Compound  Space group  Case  expt.  Theory  Atomic volume [Å³ per atom]
Br3ClCsInRb2  No. 6  (001)-plane biaxial strain: +0.8%  -  GGA-PBEsol  39.4
C3Si4Sn3  No. 160  (0001)-plane biaxial strain: +1%  -  r2SCAN+SOC  18.2
Se6Ti2Zr  No. 148  (0001)-plane biaxial strain: +4.5%  -  HSE06+D3(BJ)  22.9
Fe2B (diiron boride)  No. 12  -  Fe2B (I4/mcm): volume 9.24 Å³/atom (diffraction)  GGA-PBEsol  8.8